Calculated properties

PBE run on FeCo2Pd (#99), (110)-plane biaxial strain: +3.6% finished: density of states within about 0.2 eV of the Fermi energy = 0.882 states/eV per atom, mean carrier speed at the Fermi energy = 3.310 10⁵ m/s, spin polarisation near the Fermi level = -62.62 %, maximum site-projected spin moment = 2.816 μB, energy relative to the unstrained structure = 17.12 meV per atom, mean in-plane normal stress in the tension-positive convention = 5.867 GPa
LDA run on Y2Ti2O3S3 (#115) finished: density of states within about 0.2 eV of the Fermi energy = 0.630 states/eV per atom, maximum site-projected spin moment = 0.000 μB
PBE run on WNiAl3 (I4mm), at 2.5 GPa finished: density of states within about 0.2 eV of the Fermi energy = 0.629 states/eV per atom
PBEsol run on MnAs (Fm-3m) finished: density of states within about 0.2 eV of the Fermi energy = 0.633 states/eV per atom, mean carrier speed at the Fermi energy = 6.250 10⁵ m/s, spin polarisation near the Fermi level = -12.66 %, maximum site-projected spin moment = 3.360 μB, relative total energy (Pnma phase taken as zero) = 309.8 meV per atom [expt.: MnAs (P63/mmc): ordered moment 3.3 μB (for Mn, at 4 K, by neutron diffraction)]
rev-vdW-DF2 run on TaWMoS6, 2D slab, in-plane εxx = εyy = -1.2% finished: density of states within about 0.2 eV of the Fermi energy = 0.358 states/eV per atom
PBEsol run on Sr2TiVTe6 (#164) finished: density of states within about 0.2 eV of the Fermi energy = 0.784 states/eV per atom, spin polarisation near the Fermi level = 36.72 %, maximum site-projected spin moment = 1.175 μB
r²SCAN run on CdAl5 (#10) (remark: doubtful: the k-mesh, or the interpolation on it, may be too coarse) finished: density of states within about 0.2 eV of the Fermi energy = 0.351 states/eV per atom
PBE+D3(BJ) run on HgZnGaSb2 (#10), at 8 GPa finished: density of states within about 0.2 eV of the Fermi energy = 0.395 states/eV per atom
PBEsol run on AuNiCu4Ga4 (#99) (remark: doubtful: the k-mesh, or the interpolation on it, may be too coarse) finished: density of states within about 0.2 eV of the Fermi energy = 0.357 states/eV per atom
PBE run on Ga2AlC2 (#139) finished: density of states within about 0.2 eV of the Fermi energy = 0.338 states/eV per atom
WC run on C15 GdNi2 finished: density of states within about 0.2 eV of the Fermi energy = 0.487 states/eV per atom, maximum site-projected spin moment = 6.958 μB
LDA (VWN) run on TaSi2 (#180), fixed TaGe2 cell finished: density of states within about 0.2 eV of the Fermi energy = 0.391 states/eV per atom